DFT results

| crystal | symmetry | functional | average volume per atom [Å³ per atom] | measured |
|---|---|---|---|---|
| Hf₂Si₂TeSe | P4mm | r2SCAN+rVV10 | 20.2 | - |
| Sr₄Cu₃ReO₁₂ | I4/mmm | r2SCAN+U | 11.8 | - |
| Mo6Co5Si2 | C2/m | DFT-PBEsol | 12.4 | - |
| IrSi | P2₁3 | DFT-r2SCAN | 13.2 | IrSi (Pnma): volume = 13.99 Å³/atom (diffraction) |
| Bi₃Mg₂Br₄ | P3 | r2SCAN+rVV10 | 31.7 | - |
| CdSe₂O₅ | C2/c | r2SCAN+rVV10 | 14.7 | volume = 14.89 Å³/atom (298 K, diffraction) |
| Ba₂Ni₂GaP | Cmc2₁ | DFT-r2SCAN | 24.0 | - |
| Pd₂AuAl | P4/mbm | DFT-r2SCAN | 15.2 | - |
| L12 NbZn₃ | Pm3̄m | DFT-PBEsol | 14.6 | volume = 15.22 Å³/atom (diffraction) |
| MgNiPt₄Zn₄ | P1̄ | DFT-r2SCAN | 13.9 | - |
| ordered Mg₀.₈Zn₀.₂O | Cmmm | DFT-r2SCAN | 9.3 | - |
| CuUO₂Cl₄ | P1̄ | DFT-r2SCAN | 22.7 | - |
| La6InAl3Se14 | P3 | DFT-r2SCAN | 26.8 | - |
| CaY₅RuIr₃Ge₂Si₄ | Cm | DFT-r2SCAN | 19.4 | - |
| Ba₈Ga₄HfTiTe₂O₂₄ | R3̄m | DFT-r2SCAN | 14.0 | - |
| α-LiAlO2 | R-3m | PBE0 | 8.0 | LiAlO2 (P41212): volume = 10.52 Å³/atom (diffraction) |
| CaP₂O₆N₂H₆ | P2₁/c | r2SCAN+rVV10 | 9.5 | - |
| BeHfN2 | P3m1 | DFT-r2SCAN | 10.4 | - |
| Zr₃GaO | Cmcm | DFT-r2SCAN | 16.9 | - |
| CaBeF4 | I41/amd | DFT-r2SCAN | 12.0 | - |
| Ni₂AlSi₃ | P3̄m1 | DFT-r2SCAN | 14.7 | - |
| TaWCN | P-6 | DFT-r2SCAN | 11.3 | - |
| Ba2CdTe3 | Pnma | r2SCAN+rVV10 | 37.4 | volume = 37.20 Å³/atom (293 K, diffraction) |
| Ag₅AuSc₂Sb₄S₁₂ | P1̄ | r2SCAN+rVV10 | 24.9 | - |